Calculated properties

| Compound | Space group | System | Functional | Remark | Result | measured |
|---|---|---|---|---|---|---|
| Sn8AuPt | C222 | - | SevenNet-0 (machine-learned potential) | - | B_0 54 GPa | - |
| CSi5 | Imm2 | - | GGA-PBEsol | - | B_0 116 GPa | - |
| AlZnAu | F-43m | in the unit cell of PtZnAl | GGA-PBEsol | without LO-TO splitting | highest Γ-point phonon frequency 263 cm-1 | - |
| MnCr2P3 | Pm | - | GGA-PBE | - | largest local spin magnetic moment μ_spin 1.710 Bohr magnetons | - |
| NbTa3S7Se | P3m1 | biaxially strained by +3% in the (0001) plane, cell otherwise fixed | PBE+D3(BJ) | - | strain energy per atom 25.22 meV per atom; average in-plane stress (σ_xx + σ_yy)/2 (tensile > 0) 6.868 GPa | - |
| antifluorite dilithium telluride | - | - | r²SCAN+D3(BJ) | - | V/N 22.5 Å³/atom | volume = 22.93 Å³/atom (diffraction) |
| PbSnS3 | R3m | +2.4% biaxial strain in the (0001) plane | rev-vdW-DF2 | - | average in-plane stress (σ_xx + σ_yy)/2 (tensile > 0) 1.417 GPa | - |
| Lu2YSc3O9 | P3m1 | - | GGA-PBEsol | - | directionally averaged hole effective mass (harmonic mean) 0.927 mₑ | - |
| antiperovskite AlSc3C | - | - | r²SCAN | - | B_0 105 GPa | - |
| In4Se3S | P-6m2 | - | PBEsol+D3(BJ) | doubtful: it includes the strain energy of another functional's geometry | ΔE vs. P3m1 order 0.134 meV per atom | - |
| SnHfO4 | Cmmm | shear strain of +3% between the [010] and [001] directions | GGA-PBE | - | lowest Γ-point phonon frequency excluding acoustic modes (imaginary reported as negative) 115.3 cm-1 | - |
| PtSi4 | P4/nbm | uniaxially strained by -3% along [100] | GGA-PBE | - | strain energy per atom 5.426 meV per atom; uniaxial tensile stress (negative in compression) -3.246 GPa | - |